Simulation summary

| Compound | Space group | expt. | Method | r2SCAN band gap without spin-orbit coupling [eV] |
|---|---|---|---|---|
| Na₂In₂SeS₃ | C2, No. 5 | NaInS1.5Se0.5 (alloy, R-3m): band gap 2.89 eV (optical reflectance) | r2SCAN meta-GGA | 2.35 |
| Li3ScBr6 | C2 | - | r2SCAN meta-GGA | 3.58 |
| C₆H₆N₂O₃ | P1̄, No. 2 | - | r2SCAN meta-GGA | 3.48 |
| RbReO3S | P21/c | - | r2SCAN meta-GGA | 3.12 |
| C₂₁H₁₄N₄ | P1̄, No. 2 | - | r2SCAN meta-GGA | 3.46 |
| FrNa₂Be₆(BO₃)₅ | C2, No. 5 | - | r2SCAN meta-GGA | 4.93 |
| KLa(NH₂)₄ | C2/c, No. 15 | - | r2SCAN meta-GGA | 3.12 |
| Sr₃As₄ | Fdd2, No. 43 | - | r2SCAN meta-GGA | 0.85 |